Simulation summary

| compound | symmetry | system | measured | functional | remark | cell volume per atom [Å3/atom] |
|---|---|---|---|---|---|---|
| Sn4S7Se | Cm, No. 8 | - | - | SevenNet-l3i5+D3(BJ) (machine-learned potential) | - | 23.1 |
| strontium lanthanum gallate | I4mm, No. 107 | - | - | MACE-MPA-0 (machine-learned potential) | - | 13.6 |
| NiGeAs | F-43m, No. 216 | - | - | SevenNet-0 (machine-learned potential) | - | 16.4 |
| In4TeSe2S | P3m1, No. 156 | - | - | r2SCAN+rVV10 | - | 30.1 |
| Ag6GaBi | Pmm2, No. 25 | (001) plane strained biaxially by -1.5% | - | PBE | - | 19.6 |
| thortveitite-type magnesium pyroarsenate | - | -1% [100] uniaxial strain | unstrained Mg2As2O7 (C2/m): volume 11.77 Å³/atom (diffraction) | PET-OMat-S (machine-learned potential) | - | 12.3 |
| LiNbS3 | R3c, No. 161 | (0001) plane strained biaxially by +1% | - | PBE | - | 19.9 |
| wurtzite copper(I) bromide | - | - | volume 23.77 Å³/atom (diffraction) | r2SCAN | - | 22.6 |
| RbAgO | I4/mmm, No. 139 | I-4 starting geometry | volume 23.74 Å³/atom (diffraction) | PBEsol | - | 23.9 |
| fluorite-type cobalt disilicide | Fm-3m, No. 225 | - | volume 12.87 Å³/atom (diffraction) | PET-OMat-S (machine-learned potential) | - | 12.8 |
| HfGe2 | Fddd | - | HfGe2 (Cmcm): volume 18.03 Å³/atom (diffraction) | PBEsol | - | 17.3 |
| Sn2Si3Ge5 | R3m, No. 160 | (11-20) plane strained biaxially by -2.25% | - | PBE | - | 24.2 |
| Ge2Sc4Se3Te5 | R3m, No. 160 | - | - | optB88-vdW | - | 29.7 |
| Cs4I3Br | Im-3m, No. 229 | - | - | PET-OMat-S+D3(BJ) (machine-learned potential) | - | 46.0 |
| 2H-WSe2 | P63/mmc | -2.4% biaxial strain in the (0001) plane | unstrained WSe2 (P63/mmc): volume 20.15 Å³/atom (diffraction) | PBE+D3(BJ) | - | 19.0 |
| TlIn2P3 | P3m1, No. 156 | +4.5% [1-100] uniaxial strain | - | PBE+D3(BJ) | - | 27.0 |
| TbNi4Tl2Si4 | I-42m, No. 121 | - | - | PBE | - | 16.4 |
| Ca3BN3 | P4/mmm, No. 123 | - | volume 14.78 Å³/atom (diffraction) | PET-OMat-S (machine-learned potential) | - | 14.8 |
| Ba2LaAg5S6 | C2/m, No. 12 | - | volume 23.47 Å³/atom (diffraction) | PBEsol | - | 22.9 |
| simple cubic bismuth | - | - | Bi (R-3m): volume 35.38 Å³/atom (diffraction) | LDA | - | 32.8 |
| CrFeO3 | R-3, No. 148 | - | - | MACE-MPA-0 (machine-learned potential) | - | 10.6 |
| Nb2FeNiS2 | Pm, No. 6 | - | - | PBE | doubtful | 14.8 |
| KBiHf2O6 | Fm-3m, No. 225 | - | - | MACE-MPA-0 (machine-learned potential) | - | 14.0 |
| HfTiN | Cmmm, No. 65 | (010) plane strained biaxially by -3% | - | PBE | - | 13.4 |
| ReTe2 | Pa-3 | - | - | LDA | - | 22.0 |
| TlCu2TaS4 | Ama2 | - | volume 23.07 Å³/atom (diffraction) | CHGNet 0.3.0 (machine-learned potential) | - | 24.8 |
| HfZrGe2O8 | Pmmm, No. 47 | - | - | PET-OMat-S (machine-learned potential) | - | 11.5 |
| W2SSe3 | P3m1, No. 156 | -0.5% [1-100] uniaxial strain | - | GFN1-xTB (tight binding) | - | 18.3 |
| Ti2MoAl | Fm-3m, No. 225 | - | - | EAM (force field) | - | 17.5 |
| delta′-dititanium nitride | - | (001) plane strained biaxially by +0.75% | unstrained Ti2N (I41/amd): volume 12.58 Å³/atom (diffraction) | PET-OMat-S (machine-learned potential) | - | 12.9 |
| černýite (copper cadmium tin sulfide) | - | - | - | PBE+D3 | - | 21.4 |
| Ca3BAsO3 | P63/mmc, No. 194 | - | - | MACE-MPA-0 (machine-learned potential) | - | 16.8 |